DFT results

When tetragonal LaNiRhSn2 in P4/nmm is calculated with r2SCAN+rVV10, the density of states within about 0.2 eV of the Fermi level is 0.482 states/eV per atom.

We ran vdW-DF3-opt1 on tetragonal Ag2CuRu2 in I4/mmm and found that its density of states within about 0.2 eV of the Fermi level is 0.716 states/eV per atom.

When triclinic Th2NAsO in P1 is calculated with HSE06 hybrid DFT, the volume is 19.7 Å³/atom.

We ran GW (G₀W₀@HSE06) on trigonal silver gallium sulfide in P3m1 (ε = +3% along [11-20], all other strain components zero) and found that its calculated band gap is 1.72 eV. In the lab, unstrained AgGaS2 (I-42d) shows a band gap of 2.7 eV (77 K, photoluminescence excitation).

We ran HSE06 hybrid DFT on Sn2AlTaO6 in R-3 (on the lattice of Ge2AlTaO6) and found that its calculated band gap is 1.82 eV.

When hexagonal Y2CN2O2 in P6_3/mmc is calculated with MACE-MPA-0 (machine-learned potential), the bulk modulus is 120 GPa.

When LuScTa2O8 in P2 (+1.5% biaxial strain in the (100) plane, other dimensions held) is calculated with MACE-MPA-0 (machine-learned potential), the energy relative to the unstrained cell is 5.920 meV/atom and the mean in-plane stress, positive in tension is 5.047 GPa.

When rhombohedral Mg2ScVO6 in R3 is calculated with SevenNet-l3i5 (machine-learned potential), the bulk modulus is 134 GPa.

When orthorhombic HfCr2N in Cmmm is calculated with mBEEF, the density of states within about 0.2 eV of the Fermi level is 0.836 states/eV per atom and the mean Fermi velocity is 2.407 10⁵ m/s.

We ran DFT (PBEsol) on rhombohedral NdMgPO in R-3m (+0.8% equibiaxial strain in (11-20)) and found that its largest spin moment on one atom is 2.848 μB, its energy relative to the unstrained cell is 0.934 meV/atom and its mean in-plane stress, positive in tension is 1.136 GPa.

We ran DD-PBE0 on monoclinic C26H20N2O4S4 in C2/c and found that its calculated smallest direct gap is 2.489 eV.

We ran r2SCAN meta-GGA on CdTiO3 in Pnma and found that its longest distance from Ti to its first shell of neighbours is 1.975 Å.

When trigonal NbSSe in P3m1 is calculated with rev-vdW-DF2, the density of states within about 0.2 eV of the Fermi level is 0.938 states/eV per atom.

We ran r2SCAN meta-GGA on monoclinic LuCuSSe in C2/m and found that its energy of formation is -1.46 eV/atom.

We ran DFT (PBEsol) on cubic CeSn in Pm-3m and found that its energy of formation is -0.49 eV/atom.

When tetragonal Cs4RbCuO2Se in P4/mmm is calculated with HSEsol, the calculated smallest direct gap is 2.012 eV.